DFT results

crystal; symmetry; case; theory; remark; result; experiment
GeSi2O6; C222; at 9 GPa; MACE-MPA-0 (machine-learned potential); -; mean atomic volume 13.8 Å³/atom; -
fluorite-type Al2Cu; -; under 5 GPa; EAM (force field); -; lowest Γ-point phonon frequency excluding acoustic modes (imaginary reported as negative) 250.2 cm-1; -
Li8PtO6; R-3; under 10 GPa; DFT-PBEsol; without LO-TO splitting; ω_max(Γ) 746 cm-1; -
hexagonal diamond Sn; -; -; DFT-PBE; doubtful; electronic density of states near the Fermi level (within about 0.2 eV) 0.043 states/eV per atom; -
ordered Hf0.75Zr0.25S2; P2/m; -; WC; doubtful; electron band mass 0.53 mₑ; -
ordered Ga0.75Al0.25N; P3m1; -; DFT-r2SCAN; -; calculated band gap 2.73 eV; Ga0.75Al0.25N (alloy): optical gap 4.2 eV (film, nanostructure, 10 K, approximate absorption edge, waveguide layer in GaN quantum dot heterostructure, photoluminescence excitation)
Co; Fm-3m; -; rSCAN; -; mean atomic volume 10.8 Å³/atom; volume 11.13 Å³/atom (diffraction)
BiSb5Te9; -; ultrathin sheet; DFT-PBE; -; E_vac − E_VBM 5.07 eV; -